DFT results

Task: estimate the HSE06 result for trigonal BaSi<sub>2</sub>.
Answer: cell volume per atom 25.4 Å^3/atom
In experiments on it, the volume is 25.20 Å³/atom (diffraction).

Task: estimate the optB88-vdW result for CsBi<sub>2</sub>F<sub>7</sub> (Cmmm) (uniaxial [001] strain of -0.75%).
Answer: cell volume per atom 20.1 Å^3/atom

Q: What does r²SCAN+D3(BJ) give for VWO<sub>5</sub> (P4/n)?
A: The cell volume per atom is 13.1 Å^3/atom.

Q: What does rVV10 give for PbZnSSe (P63mc) (at 3 GPa)?
A: The cell volume per atom is 24.8 Å^3/atom.